First-principles data

| compound | space group | system | experiment | theory | remark | result |
|---|---|---|---|---|---|---|
| Cu2O2Pb | No. 15 | [100]–[010] shear strain: +4.5% | unstrained Cu2O2Pb (C2/c): band gap 1.7 eV (powder, optical measurement) | PW91 | - | calculated bandgap energy 0.67 eV |
| NbO6Sr2Ti | No. 123 | uniaxial strain ε = -0.8% along [001] | - | MACE-MPA-0 (machine-learned potential) | - | volume 12.9 A^3/atom |
| rhombohedral Al4C3 | R-3m | +2.4% uniaxial strain along [1-100] | - | revPBE+D3(BJ) | - | harmonic average of the effective mass of holes over crystal directions 0.715 mₑ |
| Ba2FeNbO6 | No. 123 | uniaxial strain ε = +3.6% along [001] | - | DFT (r2SCAN) | not the ground state | average lateral strain -0.770 % |
| scheelite-type GeO4Zr | - | -1.2% biaxial strain parallel to (110) | - | HSE06@PBE | - | calculated Eg^dir 6.086 eV |
| antifluorite PRh2 | - | - | - | vdW-DF-cx | - | formation energy from the elements -0.69 eV/atom |
| FeSb | No. 63 | +0.5% biaxial strain parallel to (001) | - | PET-OMat-S (machine-learned potential) | - | volume 17.6 A^3/atom |
| cubic BaTiO3 | Pm-3m | on the lattice of PbTiO3 | unstrained BaTiO3 (Pm-3m): band gap 3.41 eV (thermal gap from high-temperature equilibrium conductivity (above 600 C), conductivity minimum vs PO2) | hybrid DFT (HSE06) | - | calculated bandgap energy 3.21 eV |